[r2SCAN] Ba1 O5 Sn2 [Cmmm]: volume = 13.7 Å³/atom
[r2SCAN+rVV10] Al2 Cu2 Fe2 Te8 Zn1 [Cmm2]: density = 5.45 g/cm³, cohesive energy = 3.41 eV/atom
[r2SCAN] Cr3 P2 Si1 [Pnma]: net magnetic moment = 0.00 μB/atom
[r2SCAN+rVV10] RuSb [Pnma], no spin: volume = 18.3 Å³/atom; vs observed: RuSb (Pnma): volume 18.15 Å³/atom (diffraction)
[r2SCAN] Cu2 Ni3 W1 [Cm]: formation energy = -0.03 eV/atom
[r2SCAN+rVV10] S4 Sn1 Te1(01-12) surface [P-3m1]: surface energy = 0.39 J/m2
[HSE06 with spin-orbit coupling] Bi1 Li2 Tl1 [P6_3/mmc]: separation of the Weyl points nearest the Fermi level by HSE06 = 0.00 Å⁻¹, log10 of the conduction electrons per cm³ at 300 K by HSE06 = 19.8
[HSE06] H1 Re3 Se4 [Cmcm]: calculated band gap = 1.69 eV
[AFQMC on the volume (with the RPA's size correction)] Mg1 O4 Zn3 [I4/mmm]: volume by AFQMC = 9.70 Å³ per atom, correction by AFQMC to the volume = 0.8 %, bulk modulus by AFQMC = 168 GPa
[r2SCAN] Be2 Cd3 O5 [Cmcm]: volume = 12.1 Å³/atom
[r2SCAN] Fe1 Pd2 [I4/mmm]: bulk modulus = 178 GPa
[r2SCAN] WCuSi2 [Cm]: formation energy = -0.20 eV/atom
[r2SCAN] Ga1 Nb1 O6 Ru1 [Pnc2]: net magnetic moment = 0.00 μB/atom
[r2SCAN] Sr4Tc5O15 [P4/m], (111) surface: surface energy = 1.28 J/m2
[HSE06] Ge2SiO6 [Ibam]: volume = 15.5 Å³/atom
[r2SCAN+U+rVV10] MnRuO3(SO4) [P-3]: formation energy = -1.43 eV/atom
[r2SCAN] Cu1 Sn1 W2 [P3m1]: density = 12.77 g/cm³, energy above competing phases = 84 meV/atom, cohesive energy = 5.69 eV/atom, states at Fermi level = 0.38 per eV per atom
[r2SCAN] Ag1 Ge1 Sn2 Ta2 Ti1 Zn1 [P4]: volume = 18.9 Å³/atom
[r2SCAN] In1 Pd2 Ti2 [P4/mbm] (remark: the magnetic order is undecided): largest atomic moment = 0.05 μB, magnetisation = 0.02 T, size of the spin polarisation at Fermi level = 19 %, lead of parallel spins over the best other order = 0.0 meV per magnetic atom
[r2SCAN] Ge1 Sn3(111) surface [Pmma]: ionization energy = 4.54 eV
[r2SCAN] Li1 N1 O3 [P4_332]: formation energy = -0.99 eV/atom; vs observed: Li1 N1 O3 (R-3c): formation enthalpy -482.9 kJ/mol (298.15 K, National Bureau of Standards evaluation of thermochemical measurements)
[r2SCAN+rVV10] Br4 Rb1 Tl1(114) surface [I4_1/a]: surface energy = 0.18 J/m2
[r2SCAN] In5 Si2 [Cmcm]: formation energy = 0.04 eV/atom
[PBEsol] O1 Zr3(010) surface [Cmc2_1]: work function = 3.45 eV